DFT results

Crystal & Symmetry & System & Method & Result & measured \\
\hline
monoclinic SrCaN & P2/c, monoclinic & 2 + 2 superlattice & DFT-r2SCAN & mean distance from Ca to its 3 nearest neighbours 2.436 Å; mean distance from Sr to its 3 nearest neighbours 2.596 Å & - \\
hexagonal trisodium phosphide & P6$_{3}$/mmc, hexagonal & - & PET-OMat-S (machine-learned potential) & volume 23.6 Å³ per atom & volume 23.32 Å³/atom (165 K, diffraction) \\
monoclinic Pb$_{2}$Cd$_{2}$Se$_{2}$TeS & Pc, monoclinic & 2 + 2 superlattice & DFT (LDA) & formation energy -0.45 eV per atom & - \\
molybdenum(IV) telluride & - & ultrathin sheet, two layers, turned 180°, Te over Mo & rev-vdW-DF2 & ionization energy 5.01 eV & - \\